Computed values

compound, space group, case, theory, remark, formation energy from the elements [eV atom⁻¹], measured
MgZrTiO5, C2/m, -, PBEsol, -, -3.20, -
orthorhombic CsPbBr3, -, -, PBEsol, -, -1.43, -
La6Al7 intermetallic, R-3m, -, PET-OMAD-S (machine-learned potential), -, -0.38, -
Ga2B5N6P, R3m, -, r²SCAN+SOC, doubtful: it includes the strain energy of another functional's geometry, -0.53, -
HfTi2Mo9 intermetallic, Immm, -, N12, -, -0.11, -
Sc4Zr5 intermetallic, I4/mmm, -, r2SCAN, -, 0.03, -
Ba5Zn6 intermetallic, P-6m2, -, r²SCAN-L, doubtful: it includes the strain energy of another functional's geometry, -0.18, -
PtAu4Cu5 intermetallic, P4/mmm, -, r2SCAN, -, -0.09, -
ordered Hf0.6Ti0.4Se1.6Te0.4, Cm, -, r²SCAN+D3(BJ), -, -1.32, -
RuGa2 intermetallic, Fddd, -, HSE06, doubtful: it includes the strain energy of another functional's geometry, -0.56, "formation enthalpy = -123 kJ/mol (powder, high-temperature direct synthesis calorimetry)"
ordered HfSe0.5Te1.5, Pm, "ultrathin sheet, 1 layer", rVV10, -, -0.77, -
Zr2BiO2, I4/mmm, -, r2SCAN, -, -2.41, -
Co6Al5Ge, Cmmm, -, HSE06, doubtful: it includes the strain energy of another functional's geometry, -0.42, -
MgAg2GeTe4, I-42m, -, SevenNet-l3i5 (machine-learned potential), -, -0.28, -
Rb2PdBr4Cl2, I4/mmm, -, rev-vdW-DF2, doubtful: it includes the strain energy of another functional's geometry, -1.31, -
rubidium chromium selenide (RbCrSe2), R-3m, -, PBEsol, -, -0.76, -
V4Pd intermetallic, Fmmm, -, r²SCAN+D3(BJ)-ATM, -, -0.09, -
Zr5IrGa2 intermetallic, I4/mmm, -, r2SCAN, -, -0.48, -
Y2SiS, I41/amd, -, PBEsol, -, -1.50, -
Cs3H2F, Immm, -, LDA, doubtful: it includes the strain energy of another functional's geometry, -1.11, -
rubidium gold iodide (Rb3AuI2), I4/mmm, -, PBEsol, -, -1.10, -
NbSi2C3, Imm2, -, HSE06, doubtful: it includes the strain energy of another functional's geometry, 0.09, -
Ba4PBiO, I4mm, -, r2SCAN, -, -1.70, -
La3Pt3InGaSn, Pm, -, r2SCAN, -, -1.13, -
nickel platinum aluminum silicide (Ni2Pt2Al5Si3), Fmm2, -, LDA, doubtful: it includes the strain energy of another functional's geometry, -0.65, -
Mg2Rh3In intermetallic, Cmmm, -, HSE06, doubtful: it includes the strain energy of another functional's geometry, -0.70, -
AgPSe, Pnma, -, r²SCAN-L, doubtful: it includes the strain energy of another functional's geometry, -0.06, -
MoCoNi2 intermetallic, I4/mmm, -, mBEEF, doubtful: it includes the strain energy of another functional's geometry, 0.04, -
AgAuAl2 intermetallic, P-1, -, r²SCAN+SOC, doubtful: it includes the strain energy of another functional's geometry, -0.23, -
titanium cobalt nickel silicide (Ti2Co3NiSi4), C222, -, PBEsol, -, -0.69, -
Cs2Rb2AgAu3S2Se2, P1, -, AM05, doubtful: it includes the strain energy of another functional's geometry, -0.73, -
TaRhCu2Ni2, Imm2, -, MACE-MPA-0 (machine-learned potential), -, -0.20, -